First-principles data

| formula | space group | case | measured | theory | remark | result |
|---|---|---|---|---|---|---|
| trigonal SrPbTeO6 | P312, no. 149 | temperature: 300 | - | Boltzmann equation in PET-MAD, on a structure that the potential relaxed and DFT didn't | - | isotropic average of the lattice thermal conductivity κ_l at room temperature from MLP-based BTE calculations 5.49 W/m-K; highest principal lattice thermal conductivity at room temperature from the Peierls–Boltzmann equation with a machine-learned force field 6.41 W/m-K; LTC in the most thermally resistive direction at room temperature from the phonon Boltzmann equation with MLIP force constants 3.66 W/m-K; κ_L,max/κ_L,min at room temperature (MLIP, BTE) 1.75; Tr(κ_L)/3 of the isotope-pure crystal at room temperature from the phonon Boltzmann equation with an ML interatomic potential 5.53 W/m-K; MLIP-BTE average phonon linewidth normalized by frequency at room temperature 1.40 % |
| Mg2Sn2As3P | C2 | temperature: 300 | - | Boltzmann equation in PET-MAD, on a structure that the potential relaxed and DFT didn't | - | isotropic average of the lattice thermal conductivity κ_l at room temperature from MLP-based BTE calculations 12.66 W/m-K; highest principal lattice thermal conductivity at room temperature from the Peierls–Boltzmann equation with a machine-learned force field 13.99 W/m-K; LTC in the most thermally resistive direction at room temperature from the phonon Boltzmann equation with MLIP force constants 11.95 W/m-K; κ_L,max/κ_L,min at room temperature (MLIP, BTE) 1.17; Tr(κ_L)/3 of the isotope-pure crystal at room temperature from the phonon Boltzmann equation with an ML interatomic potential 12.97 W/m-K; MLIP-BTE average phonon linewidth normalized by frequency at room temperature 0.80 % |
| ZnWO4 | P2/c | temperature: 300 | thermal conductivity = 4.54 W/(m K) (along c, 300 K, steady-state longitudinal heat flow) | Boltzmann equation in PET-MAD, on a structure that the potential relaxed and DFT didn't | - | isotropic average of the lattice thermal conductivity κ_l at room temperature from MLP-based BTE calculations 3.42 W/m-K; highest principal lattice thermal conductivity at room temperature from the Peierls–Boltzmann equation with a machine-learned force field 5.13 W/m-K; LTC in the most thermally resistive direction at room temperature from the phonon Boltzmann equation with MLIP force constants 2.01 W/m-K; κ_L,max/κ_L,min at room temperature (MLIP, BTE) 2.56; Tr(κ_L)/3 of the isotope-pure crystal at room temperature from the phonon Boltzmann equation with an ML interatomic potential 3.43 W/m-K; MLIP-BTE average phonon linewidth normalized by frequency at room temperature 3.41 % |
| rhombohedral CdInSbTe | R3m, no. 160 | temperature: 300 | - | Boltzmann equation in PET-MAD, on a structure that the potential relaxed and DFT didn't | - | isotropic average of the lattice thermal conductivity κ_l at room temperature from MLP-based BTE calculations 5.93 W/m-K; highest principal lattice thermal conductivity at room temperature from the Peierls–Boltzmann equation with a machine-learned force field 6.05 W/m-K; LTC in the most thermally resistive direction at room temperature from the phonon Boltzmann equation with MLIP force constants 5.67 W/m-K; κ_L,max/κ_L,min at room temperature (MLIP, BTE) 1.07; Tr(κ_L)/3 of the isotope-pure crystal at room temperature from the phonon Boltzmann equation with an ML interatomic potential 5.99 W/m-K; MLIP-BTE average phonon linewidth normalized by frequency at room temperature 1.55 % |
| monoclinic Al2Si2O7 | C2/c, no. 15 | temperature: 300 | - | Boltzmann equation in PET-MAD, on a structure that the potential relaxed and DFT didn't | - | isotropic average of the lattice thermal conductivity κ_l at room temperature from MLP-based BTE calculations 17.17 W/m-K; highest principal lattice thermal conductivity at room temperature from the Peierls–Boltzmann equation with a machine-learned force field 17.83 W/m-K; LTC in the most thermally resistive direction at room temperature from the phonon Boltzmann equation with MLIP force constants 16.19 W/m-K; κ_L,max/κ_L,min at room temperature (MLIP, BTE) 1.10; Tr(κ_L)/3 of the isotope-pure crystal at room temperature from the phonon Boltzmann equation with an ML interatomic potential 17.21 W/m-K; MLIP-BTE average phonon linewidth normalized by frequency at room temperature 0.81 % |
| tetragonal CuInSe2 (copper indium diselenide) | P-4m2, no. 115 | temperature: 300 | CuInSe2 (I-42d): thermal conductivity = 0.086 W/(cm K) (273 K) | Boltzmann equation in PET-MAD, on a structure that the potential relaxed and DFT didn't | - | isotropic average of the lattice thermal conductivity κ_l at room temperature from MLP-based BTE calculations 7.08 W/m-K; highest principal lattice thermal conductivity at room temperature from the Peierls–Boltzmann equation with a machine-learned force field 7.50 W/m-K; LTC in the most thermally resistive direction at room temperature from the phonon Boltzmann equation with MLIP force constants 6.24 W/m-K; κ_L,max/κ_L,min at room temperature (MLIP, BTE) 1.20; Tr(κ_L)/3 of the isotope-pure crystal at room temperature from the phonon Boltzmann equation with an ML interatomic potential 7.13 W/m-K; MLIP-BTE average phonon linewidth normalized by frequency at room temperature 4.60 % |
| InAlSb2 | R3m | temperature: 300, grain: 20 | - | Boltzmann equation in PET-MAD, on a structure that the potential relaxed and DFT didn't | - | isotropic average of the lattice thermal conductivity κ_l at room temperature from MLP-based BTE calculations 14.23 W/m-K; highest principal lattice thermal conductivity at room temperature from the Peierls–Boltzmann equation with a machine-learned force field 15.25 W/m-K; LTC in the most thermally resistive direction at room temperature from the phonon Boltzmann equation with MLIP force constants 12.19 W/m-K; κ_L,max/κ_L,min at room temperature (MLIP, BTE) 1.25; Tr(κ_L)/3 of the isotope-pure crystal at room temperature from the phonon Boltzmann equation with an ML interatomic potential 14.35 W/m-K; MLIP-BTE average phonon linewidth normalized by frequency at room temperature 0.60 % |
| tetragonal GaSiO3 | I41/a, no. 88 | temperature: 300 | - | Boltzmann equation in PET-MAD, on a structure that the potential relaxed and DFT didn't | - | isotropic average of the lattice thermal conductivity κ_l at room temperature from MLP-based BTE calculations 0.938 W/m-K; highest principal lattice thermal conductivity at room temperature from the Peierls–Boltzmann equation with a machine-learned force field 0.98 W/m-K; LTC in the most thermally resistive direction at room temperature from the phonon Boltzmann equation with MLIP force constants 0.92 W/m-K; κ_L,max/κ_L,min at room temperature (MLIP, BTE) 1.07; Tr(κ_L)/3 of the isotope-pure crystal at room temperature from the phonon Boltzmann equation with an ML interatomic potential 0.94 W/m-K; MLIP-BTE average phonon linewidth normalized by frequency at room temperature 5.13 % |
| rhombohedral GaSiTe | R-3m, no. 166 | temperature: 300 | - | Boltzmann equation in PET-MAD, on a structure that the potential relaxed and DFT didn't | - | isotropic average of the lattice thermal conductivity κ_l at room temperature from MLP-based BTE calculations 29.01 W/m-K; highest principal lattice thermal conductivity at room temperature from the Peierls–Boltzmann equation with a machine-learned force field 41.98 W/m-K; LTC in the most thermally resistive direction at room temperature from the phonon Boltzmann equation with MLIP force constants 3.08 W/m-K; κ_L,max/κ_L,min at room temperature (MLIP, BTE) 13.62; Tr(κ_L)/3 of the isotope-pure crystal at room temperature from the phonon Boltzmann equation with an ML interatomic potential 33.55 W/m-K; MLIP-BTE average phonon linewidth normalized by frequency at room temperature 0.46 % |
| ZrTe2 | P-3m1 | temperature: 300 | - | Boltzmann equation in PET-MAD, on a structure that the potential relaxed and DFT didn't | - | isotropic average of the lattice thermal conductivity κ_l at room temperature from MLP-based BTE calculations 6.91 W/m-K; highest principal lattice thermal conductivity at room temperature from the Peierls–Boltzmann equation with a machine-learned force field 9.83 W/m-K; LTC in the most thermally resistive direction at room temperature from the phonon Boltzmann equation with MLIP force constants 1.06 W/m-K; κ_L,max/κ_L,min at room temperature (MLIP, BTE) 9.31; Tr(κ_L)/3 of the isotope-pure crystal at room temperature from the phonon Boltzmann equation with an ML interatomic potential 7.01 W/m-K; MLIP-BTE average phonon linewidth normalized by frequency at room temperature 1.50 % |
| CdSnP2 | I-42d | temperature: 300 | thermal conductivity = 14 W/(m K) (chalcopyrite, 300 K) | Boltzmann equation in PET-MAD, on a structure that the potential relaxed and DFT didn't | - | isotropic average of the lattice thermal conductivity κ_l at room temperature from MLP-based BTE calculations 17.62 W/m-K; highest principal lattice thermal conductivity at room temperature from the Peierls–Boltzmann equation with a machine-learned force field 17.79 W/m-K; LTC in the most thermally resistive direction at room temperature from the phonon Boltzmann equation with MLIP force constants 17.53 W/m-K; κ_L,max/κ_L,min at room temperature (MLIP, BTE) 1.01; Tr(κ_L)/3 of the isotope-pure crystal at room temperature from the phonon Boltzmann equation with an ML interatomic potential 18.49 W/m-K; MLIP-BTE average phonon linewidth normalized by frequency at room temperature 0.50 % |
| rhombohedral LiMgF3 | R-3, no. 148 | temperature: 300 | - | Boltzmann equation in PET-MAD, on a structure that the potential relaxed and DFT didn't | - | isotropic average of the lattice thermal conductivity κ_l at room temperature from MLP-based BTE calculations 5.47 W/m-K; highest principal lattice thermal conductivity at room temperature from the Peierls–Boltzmann equation with a machine-learned force field 6.07 W/m-K; LTC in the most thermally resistive direction at room temperature from the phonon Boltzmann equation with MLIP force constants 4.27 W/m-K; κ_L,max/κ_L,min at room temperature (MLIP, BTE) 1.42; Tr(κ_L)/3 of the isotope-pure crystal at room temperature from the phonon Boltzmann equation with an ML interatomic potential 5.51 W/m-K; MLIP-BTE average phonon linewidth normalized by frequency at room temperature 2.96 % |
| beta-Ga2Se3 | Cc | temperature: 300 | Ga2Se3 (α, F-43m): thermal conductivity = 0.51 W/(m K) (300 K) | Boltzmann equation in PET-MAD, on a structure that the potential relaxed and DFT didn't | - | isotropic average of the lattice thermal conductivity κ_l at room temperature from MLP-based BTE calculations 5.36 W/m-K; highest principal lattice thermal conductivity at room temperature from the Peierls–Boltzmann equation with a machine-learned force field 6.40 W/m-K; LTC in the most thermally resistive direction at room temperature from the phonon Boltzmann equation with MLIP force constants 4.48 W/m-K; κ_L,max/κ_L,min at room temperature (MLIP, BTE) 1.43; Tr(κ_L)/3 of the isotope-pure crystal at room temperature from the phonon Boltzmann equation with an ML interatomic potential 5.49 W/m-K; MLIP-BTE average phonon linewidth normalized by frequency at room temperature 0.95 % |
| tetragonal Na4UO5 | I4/m, no. 87 | temperature: 300 | - | Boltzmann equation in PET-OMat, on a structure that the potential relaxed and DFT didn't | - | isotropic average of the lattice thermal conductivity κ_l at room temperature from MLP-based BTE calculations 4.52 W/m-K; highest principal lattice thermal conductivity at room temperature from the Peierls–Boltzmann equation with a machine-learned force field 6.18 W/m-K; LTC in the most thermally resistive direction at room temperature from the phonon Boltzmann equation with MLIP force constants 3.69 W/m-K; κ_L,max/κ_L,min at room temperature (MLIP, BTE) 1.68; Tr(κ_L)/3 of the isotope-pure crystal at room temperature from the phonon Boltzmann equation with an ML interatomic potential 4.52 W/m-K; MLIP-BTE average phonon linewidth normalized by frequency at room temperature 3.88 % |
| trigonal GaGeO3 | P-31m, no. 162 | temperature: 300 | - | Boltzmann equation in PET-MAD, on a structure that the potential relaxed and DFT didn't | - | isotropic average of the lattice thermal conductivity κ_l at room temperature from MLP-based BTE calculations 22.57 W/m-K; highest principal lattice thermal conductivity at room temperature from the Peierls–Boltzmann equation with a machine-learned force field 26.20 W/m-K; LTC in the most thermally resistive direction at room temperature from the phonon Boltzmann equation with MLIP force constants 15.31 W/m-K; κ_L,max/κ_L,min at room temperature (MLIP, BTE) 1.71; Tr(κ_L)/3 of the isotope-pure crystal at room temperature from the phonon Boltzmann equation with an ML interatomic potential 23.02 W/m-K; MLIP-BTE average phonon linewidth normalized by frequency at room temperature 1.37 % |
| orthorhombic SbO(AsO4) | P212121, no. 19 | temperature: 300 | - | Boltzmann equation in PET-MAD, on a structure that the potential relaxed and DFT didn't | - | isotropic average of the lattice thermal conductivity κ_l at room temperature from MLP-based BTE calculations 6.05 W/m-K; highest principal lattice thermal conductivity at room temperature from the Peierls–Boltzmann equation with a machine-learned force field 8.75 W/m-K; LTC in the most thermally resistive direction at room temperature from the phonon Boltzmann equation with MLIP force constants 4.18 W/m-K; κ_L,max/κ_L,min at room temperature (MLIP, BTE) 2.09; Tr(κ_L)/3 of the isotope-pure crystal at room temperature from the phonon Boltzmann equation with an ML interatomic potential 6.06 W/m-K; MLIP-BTE average phonon linewidth normalized by frequency at room temperature 1.34 % |
| cubic CaSe (calcium selenide) | F-43m, no. 216 | temperature: 300 | - | Boltzmann equation in PET-MAD, on a structure that the potential relaxed and DFT didn't | - | isotropic average of the lattice thermal conductivity κ_l at room temperature from MLP-based BTE calculations 8.80 W/m-K; highest principal lattice thermal conductivity at room temperature from the Peierls–Boltzmann equation with a machine-learned force field 8.80 W/m-K; LTC in the most thermally resistive direction at room temperature from the phonon Boltzmann equation with MLIP force constants 8.80 W/m-K; κ_L,max/κ_L,min at room temperature (MLIP, BTE) 1.00; Tr(κ_L)/3 of the isotope-pure crystal at room temperature from the phonon Boltzmann equation with an ML interatomic potential 9.14 W/m-K; MLIP-BTE average phonon linewidth normalized by frequency at room temperature 1.39 % |
| ZnCo2O4 | Fd-3m | temperature: 300 | - | Boltzmann equation in PET-MAD, on a structure that the potential relaxed and DFT didn't | - | isotropic average of the lattice thermal conductivity κ_l at room temperature from MLP-based BTE calculations 54.50 W/m-K; highest principal lattice thermal conductivity at room temperature from the Peierls–Boltzmann equation with a machine-learned force field 54.50 W/m-K; LTC in the most thermally resistive direction at room temperature from the phonon Boltzmann equation with MLIP force constants 54.50 W/m-K; κ_L,max/κ_L,min at room temperature (MLIP, BTE) 1.00; Tr(κ_L)/3 of the isotope-pure crystal at room temperature from the phonon Boltzmann equation with an ML interatomic potential 56.65 W/m-K; MLIP-BTE average phonon linewidth normalized by frequency at room temperature 0.34 % |
| rhombohedral NiTiO3 (nickel titanium oxide) | R-3, no. 148 | temperature: 300 | - | Boltzmann equation in PET-OMat, on a structure that the potential relaxed and DFT didn't | - | isotropic average of the lattice thermal conductivity κ_l at room temperature from MLP-based BTE calculations 9.32 W/m-K; highest principal lattice thermal conductivity at room temperature from the Peierls–Boltzmann equation with a machine-learned force field 9.89 W/m-K; LTC in the most thermally resistive direction at room temperature from the phonon Boltzmann equation with MLIP force constants 9.03 W/m-K; κ_L,max/κ_L,min at room temperature (MLIP, BTE) 1.09; Tr(κ_L)/3 of the isotope-pure crystal at room temperature from the phonon Boltzmann equation with an ML interatomic potential 9.40 W/m-K; MLIP-BTE average phonon linewidth normalized by frequency at room temperature 2.59 % |
| TiV2O4 | Fd-3m | temperature: 300 | - | Boltzmann equation in PET-OMat, on a structure that the potential relaxed and DFT didn't | without scattering by spins | isotropic average of the lattice thermal conductivity κ_l at room temperature from MLP-based BTE calculations 26.50 W/m-K; highest principal lattice thermal conductivity at room temperature from the Peierls–Boltzmann equation with a machine-learned force field 26.50 W/m-K; LTC in the most thermally resistive direction at room temperature from the phonon Boltzmann equation with MLIP force constants 26.50 W/m-K; κ_L,max/κ_L,min at room temperature (MLIP, BTE) 1.00; Tr(κ_L)/3 of the isotope-pure crystal at room temperature from the phonon Boltzmann equation with an ML interatomic potential 26.64 W/m-K; lattice thermal conductivity along the a axis at room temperature from the Boltzmann transport equation with a machine learning interatomic potential 26.50 W/m-K |
| monoclinic Ba2MgCoV2F14 | C2/c, no. 15 | temperature: 300 | - | Boltzmann equation in PET-OMat, on a structure that the potential relaxed and DFT didn't | without scattering by spins | isotropic average of the lattice thermal conductivity κ_l at room temperature from MLP-based BTE calculations 0.93 W/m-K; highest principal lattice thermal conductivity at room temperature from the Peierls–Boltzmann equation with a machine-learned force field 1.14 W/m-K; LTC in the most thermally resistive direction at room temperature from the phonon Boltzmann equation with MLIP force constants 0.71 W/m-K; κ_L,max/κ_L,min at room temperature (MLIP, BTE) 1.61; Tr(κ_L)/3 of the isotope-pure crystal at room temperature from the phonon Boltzmann equation with an ML interatomic potential 0.93 W/m-K; lattice thermal conductivity along the a axis at room temperature from the Boltzmann transport equation with a machine learning interatomic potential 0.71 W/m-K |
| trigonal In4Sb2S9 | P-3c1, no. 165 | temperature: 300 | - | Boltzmann equation in PET-MAD, on a structure that the potential relaxed and DFT didn't | - | isotropic average of the lattice thermal conductivity κ_l at room temperature from MLP-based BTE calculations 1.28 W/m-K; highest principal lattice thermal conductivity at room temperature from the Peierls–Boltzmann equation with a machine-learned force field 1.58 W/m-K; LTC in the most thermally resistive direction at room temperature from the phonon Boltzmann equation with MLIP force constants 1.13 W/m-K; κ_L,max/κ_L,min at room temperature (MLIP, BTE) 1.40; Tr(κ_L)/3 of the isotope-pure crystal at room temperature from the phonon Boltzmann equation with an ML interatomic potential 1.31 W/m-K; MLIP-BTE average phonon linewidth normalized by frequency at room temperature 6.36 % |
| tetragonal MnPd5S | P4/mmm, no. 123 | temperature: 300 | - | Boltzmann equation in PET-OMat, on a structure that the potential relaxed and DFT didn't | without scattering by electrons or spins; metallic, and in good metals electrons carry most of the heat; the lattice part leaves out scattering by electrons, so may be too high | isotropic average of the lattice thermal conductivity κ_l at room temperature from MLP-based BTE calculations 2.42 W/m-K; highest principal lattice thermal conductivity at room temperature from the Peierls–Boltzmann equation with a machine-learned force field 3.00 W/m-K; LTC in the most thermally resistive direction at room temperature from the phonon Boltzmann equation with MLIP force constants 1.27 W/m-K; κ_L,max/κ_L,min at room temperature (MLIP, BTE) 2.37; Tr(κ_L)/3 of the isotope-pure crystal at room temperature from the phonon Boltzmann equation with an ML interatomic potential 2.44 W/m-K; lattice thermal conductivity along the a axis at room temperature from the Boltzmann transport equation with a machine learning interatomic potential 3.00 W/m-K |
| tetragonal Ba3Nb2O7 | I4/mmm, no. 139 | temperature: 300 | - | Boltzmann equation in PET-OMat, on a structure that the potential relaxed and DFT didn't | without scattering by electrons or spins; metallic, and in good metals electrons carry most of the heat; the lattice part leaves out scattering by electrons, so may be too high | isotropic average of the lattice thermal conductivity κ_l at room temperature from MLP-based BTE calculations 3.89 W/m-K; highest principal lattice thermal conductivity at room temperature from the Peierls–Boltzmann equation with a machine-learned force field 4.58 W/m-K; LTC in the most thermally resistive direction at room temperature from the phonon Boltzmann equation with MLIP force constants 2.52 W/m-K; κ_L,max/κ_L,min at room temperature (MLIP, BTE) 1.82; Tr(κ_L)/3 of the isotope-pure crystal at room temperature from the phonon Boltzmann equation with an ML interatomic potential 3.91 W/m-K; lattice thermal conductivity along the a axis at room temperature from the Boltzmann transport equation with a machine learning interatomic potential 4.58 W/m-K |
| tetragonal CdZnS2 | I-42d, no. 122 | temperature: 300, grain: 20 | - | Boltzmann equation in PET-MAD, on a structure that the potential relaxed and DFT didn't | - | isotropic average of the lattice thermal conductivity κ_l at room temperature from MLP-based BTE calculations 9.47 W/m-K; highest principal lattice thermal conductivity at room temperature from the Peierls–Boltzmann equation with a machine-learned force field 9.90 W/m-K; LTC in the most thermally resistive direction at room temperature from the phonon Boltzmann equation with MLIP force constants 8.60 W/m-K; κ_L,max/κ_L,min at room temperature (MLIP, BTE) 1.15; Tr(κ_L)/3 of the isotope-pure crystal at room temperature from the phonon Boltzmann equation with an ML interatomic potential 9.89 W/m-K; MLIP-BTE average phonon linewidth normalized by frequency at room temperature 1.10 % |
| monoclinic Cu2HgSiSeS3 | Cm, no. 8 | temperature: 300 | - | Boltzmann equation in PET-MAD, on a structure that the potential relaxed and DFT didn't | - | isotropic average of the lattice thermal conductivity κ_l at room temperature from MLP-based BTE calculations 1.17 W/m-K; highest principal lattice thermal conductivity at room temperature from the Peierls–Boltzmann equation with a machine-learned force field 1.33 W/m-K; LTC in the most thermally resistive direction at room temperature from the phonon Boltzmann equation with MLIP force constants 0.85 W/m-K; κ_L,max/κ_L,min at room temperature (MLIP, BTE) 1.56; Tr(κ_L)/3 of the isotope-pure crystal at room temperature from the phonon Boltzmann equation with an ML interatomic potential 1.18 W/m-K; MLIP-BTE average phonon linewidth normalized by frequency at room temperature 4.42 % |
| monoclinic Fe4(PO4)3 | Cc, no. 9 | temperature: 300 | - | Boltzmann equation in PET-OMat, on a structure that the potential relaxed and DFT didn't | without scattering by spins | isotropic average of the lattice thermal conductivity κ_l at room temperature from MLP-based BTE calculations 2.01 W/m-K; highest principal lattice thermal conductivity at room temperature from the Peierls–Boltzmann equation with a machine-learned force field 2.34 W/m-K; LTC in the most thermally resistive direction at room temperature from the phonon Boltzmann equation with MLIP force constants 1.59 W/m-K; κ_L,max/κ_L,min at room temperature (MLIP, BTE) 1.47; Tr(κ_L)/3 of the isotope-pure crystal at room temperature from the phonon Boltzmann equation with an ML interatomic potential 2.01 W/m-K; lattice thermal conductivity along the a axis at room temperature from the Boltzmann transport equation with a machine learning interatomic potential 2.19 W/m-K |
| Ga3SiCN3 | Pmn21 | temperature: 300 | - | Boltzmann equation in PET-MAD, on a structure that the potential relaxed and DFT didn't | - | isotropic average of the lattice thermal conductivity κ_l at room temperature from MLP-based BTE calculations 112.12 W/m-K; highest principal lattice thermal conductivity at room temperature from the Peierls–Boltzmann equation with a machine-learned force field 139.05 W/m-K; LTC in the most thermally resistive direction at room temperature from the phonon Boltzmann equation with MLIP force constants 90.25 W/m-K; κ_L,max/κ_L,min at room temperature (MLIP, BTE) 1.54; Tr(κ_L)/3 of the isotope-pure crystal at room temperature from the phonon Boltzmann equation with an ML interatomic potential 122.45 W/m-K; MLIP-BTE average phonon linewidth normalized by frequency at room temperature 0.24 % |
| rhombohedral MgCO3 (magnesium carbonate) | R-3c, no. 167 | temperature: 300 | thermal conductivity = 5.83 W/(m K) (magnesite, polycrystal, 298 K, average over crystal orientations) | Boltzmann equation in PET-OMat, on a structure that the potential relaxed and DFT didn't | - | isotropic average of the lattice thermal conductivity κ_l at room temperature from MLP-based BTE calculations 14.77 W/m-K; highest principal lattice thermal conductivity at room temperature from the Peierls–Boltzmann equation with a machine-learned force field 14.86 W/m-K; LTC in the most thermally resistive direction at room temperature from the phonon Boltzmann equation with MLIP force constants 14.72 W/m-K; κ_L,max/κ_L,min at room temperature (MLIP, BTE) 1.01; Tr(κ_L)/3 of the isotope-pure crystal at room temperature from the phonon Boltzmann equation with an ML interatomic potential 15.13 W/m-K; MLIP-BTE average phonon linewidth normalized by frequency at room temperature 1.09 % |
| AgZnInTe3 | Cm | temperature: 300, grain: 20 | - | Boltzmann equation in PET-MAD, on a structure that the potential relaxed and DFT didn't | - | isotropic average of the lattice thermal conductivity κ_l at room temperature from MLP-based BTE calculations 2.87 W/m-K; highest principal lattice thermal conductivity at room temperature from the Peierls–Boltzmann equation with a machine-learned force field 2.95 W/m-K; LTC in the most thermally resistive direction at room temperature from the phonon Boltzmann equation with MLIP force constants 2.75 W/m-K; κ_L,max/κ_L,min at room temperature (MLIP, BTE) 1.07; Tr(κ_L)/3 of the isotope-pure crystal at room temperature from the phonon Boltzmann equation with an ML interatomic potential 2.89 W/m-K; MLIP-BTE average phonon linewidth normalized by frequency at room temperature 2.51 % |
| rhombohedral ScAlCO | R-3m, no. 166 | temperature: 300 | - | Boltzmann equation in PET-MAD, on a structure that the potential relaxed and DFT didn't | - | isotropic average of the lattice thermal conductivity κ_l at room temperature from MLP-based BTE calculations 27.45 W/m-K; highest principal lattice thermal conductivity at room temperature from the Peierls–Boltzmann equation with a machine-learned force field 32.90 W/m-K; LTC in the most thermally resistive direction at room temperature from the phonon Boltzmann equation with MLIP force constants 16.54 W/m-K; κ_L,max/κ_L,min at room temperature (MLIP, BTE) 1.99; Tr(κ_L)/3 of the isotope-pure crystal at room temperature from the phonon Boltzmann equation with an ML interatomic potential 27.48 W/m-K; MLIP-BTE average phonon linewidth normalized by frequency at room temperature 0.84 % |
| Cd5Te4S | R3m | temperature: 300 | - | Boltzmann equation in PET-MAD, on a structure that the potential relaxed and DFT didn't | - | isotropic average of the lattice thermal conductivity κ_l at room temperature from MLP-based BTE calculations 2.84 W/m-K; highest principal lattice thermal conductivity at room temperature from the Peierls–Boltzmann equation with a machine-learned force field 3.07 W/m-K; LTC in the most thermally resistive direction at room temperature from the phonon Boltzmann equation with MLIP force constants 2.72 W/m-K; κ_L,max/κ_L,min at room temperature (MLIP, BTE) 1.13; Tr(κ_L)/3 of the isotope-pure crystal at room temperature from the phonon Boltzmann equation with an ML interatomic potential 2.86 W/m-K; MLIP-BTE average phonon linewidth normalized by frequency at room temperature 3.70 % |